Computed values

r2SCAN+SOC run on CeHg (110) (Pm-3m), film 8.0 angstroms in thickness (remark: doubtful: it includes the strain energy of another functional's geometry) finished: surface formation energy = 0.8 J m⁻²
HSE06 run on Ga2Al2PSb3 (010) (Cm), film 8.4 angstroms in thickness finished: theoretical direct band gap = 1.777 eV
SG4 run on TlCuZrSe3 (Cmcm), neutral V_{Se} (4-fold site), 36-atom supercell, referenced to the pure elements (remark: doubtful: it includes the strain energy of another functional's geometry) finished: formation enthalpy = 2.9 eV
PBEsol run on MgLa4Cu (110) (P4/mmm), film 10.4 angstroms in thickness finished: work function Φ = 3.0 eV
r²SCAN run on HfFeNiSi2 (I-4m2) finished: unit-cell edge length a = 3.712 Å, c = 9.624 Å
HSE06 run on VSe2, 2D sheet finished: CBM depth below vacuum = 5.3 eV
SevenNet-l3i5+D3(BJ) (machine-learned potential) run on ordered Ba0.5Ca0.5F (R-3m) finished: bulk modulus = 34 GPa
r2SCAN+D3(BJ) run on TaV3Se10 (Pm) finished: enthalpy of formation = -0.4 eV/atom
PBEsol run on La3Pt2NiSn3, (10-10) film, about 13 Å thick (on the ordered crystal's own axes) finished: DOS within ~0.2 eV of E_F = 0.518 states/eV per atom
PBEsol run on Zr4Ni8AlGaSb2 (C2/m) finished: longitudinal acoustic velocity (polycrystalline average) = 5.666 km/s, aggregate shear-wave velocity V_S = 2.993 km/s, Debye temperature from elastic wave velocities = 404.9 K
HSEsol run on Zr3Fe4In (C2/m) finished: theoretical E_gap = 0.0 eV
HSE06 run on Zn3Se2Te (P3m1), neutral Cu_{i}, 24-atom supercell, referenced to the pure elements (remark: doubtful: it includes the strain energy of another functional's geometry) finished: formation enthalpy = 2.5 eV
BLYP run on Pd2CuSn (P4/mmm) finished: DOS within ~0.4 eV of E_F = 0.418 states/eV per atom
LDA run on AgCu2Al2 (100) (P4/mbm), film 10.7 angstroms in thickness (remark: doubtful: it includes the strain energy of another functional's geometry) finished: surface formation energy = 1.6 J m⁻²
HSE06+D3(BJ) run on PtTe2 (P63mc), sheet, 1 layer finished: ionisation energy = 5.0 eV
HISS run on Ca2CuO3 (Immm), H_{O} (next to 1 Cu), x_H = 6.67% (remark: doubtful: the cell isn't fully relaxed) finished: DOS within ~0.4 eV of E_F = 0.079 states/eV per atom
HSE06 run on Sn3Sb2As (I4/mmm), neutral Sn_{As}, 30-atom supercell, referenced to the pure elements (remark: doubtful: it includes the strain energy of another functional's geometry) finished: formation enthalpy = 0.2 eV
PBEsol run on SrLaAgSTe2 (Cmcm) finished: enthalpy of formation = -1.4 eV/atom
HISS run on Ti2Pd2Ag (100) (P4/mbm), film 3.7 angstroms in thickness finished: DOS within ~0.2 eV of E_F = 0.563 states/eV per atom
r2SCAN+D4 run on InGaAlN3 (Cc), Hg_{In}, 1 out of 6 finished: M_tot per cell = 1 μ_B, maximum site-projected spin moment = 0.468 μ_B
HISS+SOC run on SrGaBi (100) (Pnma), film 12.5 angstroms in thickness finished: work function Φ = 3.8 eV
WC run on LiZrPtGa (F-43m) (remark: doubtful) finished: m_h* (harmonic average over directions) = 0.731 m_0
r²SCAN run on Rh2Sn (Pnma) finished: unit-cell edge length a = 5.548 Å, unit-cell parameter b = 4.223 Å, c = 8.052 Å, D_calc = 11.43 g/cc, mean nearest-neighbor separation = 2.655 Å, shortest nearest-neighbor distance = 2.643 Å; vs expt.: a = 5.52, b = 4.221, c = 8.209 Å (diffraction, on the paper's own axes)
vdW-DF3-opt2 run on Sc4Sb2PS (Cmmm) finished: DOS within ~0.4 eV of E_F = 0.333 states/eV per atom, mixing energy relative to Sc4Sb3S and Sc4P3S in the Cmmm structure = 88.09 meV/atom